{"formula": "monoclinic Mg₂GeSiN₄", "sg": "Pc", "case": "S at the N position (site 1 of 4), on 1 of 16 sublattice sites", "xc": "PBE+D3", "theoretical maximum gap around the Fermi energy [eV]": 2.633, "theoretical E_LUMO − E_HOMO [eV]": 0.000}
{"formula": "GeSiO4", "sg": "C2221", "case": "In substituting for Ge, 1 in 4", "xc": "HSEsol", "theoretical maximum gap around the Fermi energy [eV]": 5.434, "theoretical E_LUMO − E_HOMO [eV]": 0.000}
{"formula": "cubic Na₂PtH₆", "sg": "Fm-3m", "case": "Li at the Na position, on 1 of 8 sublattice sites", "xc": "LDA", "theoretical maximum gap around the Fermi energy [eV]": 3.191, "theoretical E_LUMO − E_HOMO [eV]": 3.191}
{"formula": "tetragonal AlPO₄", "sg": "I-4", "case": "neutral O vacancy, 48-atom supercell at -1% (001) epitaxial strain", "xc": "HSE06@PBE", "theoretical maximum gap around the Fermi energy [eV]": 6.698, "theoretical E_LUMO − E_HOMO [eV]": 6.698, "experiment": "undoped AlPO4 (phase not stated): optical gap = 8.1 eV"}
{"formula": "monoclinic SiO₂", "sg": "C2", "case": "neutral Si vacancy (site 1 of 3), 24 atoms/cell", "xc": "HSE06@PBE", "theoretical maximum gap around the Fermi energy [eV]": 3.886, "theoretical E_LUMO − E_HOMO [eV]": 1.584, "M_tot per cell [Bohr magnetons]": 2, "max. atomic spin moment ms [Bohr magnetons]": 0.448, "experiment": "undoped SiO2 (phase not stated): band gap = 9.0 eV (indirect)"}
{"formula": "AlN", "case": "neutral antisite N on the Al sublattice in a sheet, 32 atoms/cell", "xc": "HSE06+D3(BJ)", "remark": "doubtful: the k-mesh, or the interpolation on it, may be too coarse", "theoretical maximum gap around the Fermi energy [eV]": 1.853, "theoretical E_LUMO − E_HOMO [eV]": 0.464, "M_tot per cell [Bohr magnetons]": 2, "max. atomic spin moment ms [Bohr magnetons]": 0.478}
{"formula": "Ge3Si3N8", "sg": "R3", "case": "neutral Si interstitial, 28-atom cell", "xc": "HSE06@PBE", "theoretical maximum gap around the Fermi energy [eV]": 2.267, "theoretical E_LUMO − E_HOMO [eV]": 2.267}
{"formula": "tetragonal HfO₂", "sg": "P4₂/nmc", "case": "neutral Hf vacancy, 24-atom supercell at +1% (001) epitaxial strain", "xc": "HSE06@PBE", "theoretical maximum gap around the Fermi energy [eV]": 3.657, "theoretical E_LUMO − E_HOMO [eV]": 1.607, "M_tot per cell [Bohr magnetons]": 4, "max. atomic spin moment ms [Bohr magnetons]": 0.411, "experiment": "undoped HfO2 (phase not stated): band gap = 5.65 eV (indirect)"}
{"formula": "monoclinic Na₃LiAl₄O₈", "sg": "C2", "case": "neutral O vacancy (site 3 of 4), 32 atoms/cell", "xc": "HSE", "theoretical maximum gap around the Fermi energy [eV]": 3.935, "theoretical E_LUMO − E_HOMO [eV]": 3.935}
{"formula": "Sn4Ge4Se7Te", "sg": "Pm", "xc": "SCAN", "theoretical maximum gap around the Fermi energy [eV]": 0.880, "theoretical E_LUMO − E_HOMO [eV]": 0.880}
{"formula": "cubic ordered Na₀.₇₅Li₀.₂₅I", "sg": "P-43m", "xc": "HSE06@PBE", "theoretical maximum gap around the Fermi energy [eV]": 4.814, "theoretical E_LUMO − E_HOMO [eV]": 4.814}
{"formula": "SrBe3O4", "sg": "P-62c", "case": "neutral O vacancy (5-fold site), 48-atom cell", "xc": "HSE06@PBE", "theoretical maximum gap around the Fermi energy [eV]": 3.479, "theoretical E_LUMO − E_HOMO [eV]": 2.363}
{"formula": "rhombohedral LaYScAlO₆", "sg": "R3", "case": "Sr at the La position, on 1 of 4 sublattice sites", "xc": "r²SCAN", "theoretical maximum gap around the Fermi energy [eV]": 5.143, "theoretical E_LUMO − E_HOMO [eV]": 0.000}
{"formula": "Ga2S2Te", "sg": "I41md", "case": "As substituting for Te, 25% As", "xc": "B3LYP", "remark": "doubtful", "theoretical maximum gap around the Fermi energy [eV]": 1.742}
{"formula": "monoclinic W₂Mo₂S₅Se₃", "sg": "Pm", "xc": "LDA", "theoretical maximum gap around the Fermi energy [eV]": 0.746, "theoretical E_LUMO − E_HOMO [eV]": 0.746}
{"formula": "Cd2STe", "sg": "P3m1", "case": "In substituting for Cd (next to 3 S and 1 Te), under +3% of biaxial strain in the (0001) plane (on the ordered crystal's own axes), 1 in 18", "xc": "r²SCAN", "theoretical maximum gap around the Fermi energy [eV]": 0.416, "theoretical E_LUMO − E_HOMO [eV]": 0.000}
{"formula": "hexagonal WSSe", "sg": "P-6m2", "case": "neutral S self-interstitial, 24 atoms/cell", "xc": "GFN1-xTB (tight binding)", "theoretical maximum gap around the Fermi energy [eV]": 0.584, "theoretical E_LUMO − E_HOMO [eV]": 0.584, "experiment": "WSSe (P3m1): optical gap = 1.89 eV (film, 1 layer, 4 K, reflectance contrast and photoluminescence)"}
{"formula": "Cd3Zn3S5Se", "sg": "P3m1", "case": "neutral Zn vacancy (next to 3 S and 1 Se), 36-atom cell", "xc": "GGA-PBEsol", "theoretical maximum gap around the Fermi energy [eV]": 1.124, "theoretical E_LUMO − E_HOMO [eV]": 0.000}
{"formula": "TiSn₃S₇Se", "case": "neutral Sn vacancy (next to 5 S and 1 Se) in a sheet, 36 atoms/cell", "xc": "GGA-PBEsol", "remark": "doubtful", "theoretical maximum gap around the Fermi energy [eV]": 0.362}
{"formula": "WMoO6", "sg": "P4mm", "case": "Nb substituting for W, under -1.5% of biaxial strain in the (001) plane, 1 in 4", "xc": "GGA-PBE", "theoretical maximum gap around the Fermi energy [eV]": 0.448, "theoretical E_LUMO − E_HOMO [eV]": 0.000}
{"formula": "CsSi", "sg": "I41/acd", "case": "Rb substituting for Cs (12-fold site), 1 in 16", "xc": "HSE", "theoretical maximum gap around the Fermi energy [eV]": 1.655, "theoretical E_LUMO − E_HOMO [eV]": 1.655}
{"formula": "hexagonal ordered W₀.₅Mo₀.₅Se₂", "sg": "P-6m2", "case": "Cr at the Mo position, on 1 of 4 sublattice sites", "xc": "GFN1-xTB (tight binding)", "theoretical maximum gap around the Fermi energy [eV]": 0.520, "theoretical E_LUMO − E_HOMO [eV]": 0.520, "experiment": "W0.5Mo0.5Se2 (monolayer, P63/mmc): optical gap = 1.65 eV (monolayer, 12 K, photoluminescence)"}
{"formula": "triclinic InAlGa₂O₆", "sg": "P1", "case": "neutral antisite In on the Ga sublattice (site 2 of 2), 30 atoms/cell", "xc": "HSE06@PBE", "theoretical maximum gap around the Fermi energy [eV]": 3.528, "theoretical E_LUMO − E_HOMO [eV]": 3.528}
{"formula": "rhombohedral MgZnGe₂O₆", "sg": "R3", "xc": "PBE+U", "theoretical maximum gap around the Fermi energy [eV]": 3.284, "theoretical E_LUMO − E_HOMO [eV]": 3.284}